Formula & Symmetry & System & Functional & Volume [Å³/atom] & experiment \\
\hline
chalcopyrite CuAlSe2 & I-42d & - & PET-OMAD-S (machine-learned potential) & 21.3 & volume 21.54 Å³/atom (diffraction) \\
Ga3AlN4 & Pm & - & DFT (LDA) & 10.9 & - \\
B3 BeS & - & -1% uniaxial strain along [001] & DFT-r2SCAN & 14.4 & - \\
Pd & Fm-3m & - & DFT-r2SCAN & 15.0 & volume 14.71 Å³/atom (diffraction) \\
MgLa2TiO6 & P21/c & at 6 GPa & CHGNet 0.3.0 (machine-learned potential) & 12.0 & MgLa2TiO6 (P21/c) at ambient pressure: volume 12.10 Å³/atom (diffraction) \\
Sn4S2SeTe & C2/m & +0.5% biaxial strain in the (100) plane & optB88-vdW & 27.6 & - \\
HfZrO4 & P-4m2 & - & DFT-PBEsol & 10.9 & - \\
gamma-WO3 & - & -1% uniaxial strain along [100] & DFT-PBE & 14.3 & unstrained WO3 (P21/c): volume 13.24 Å³/atom (diffraction) \\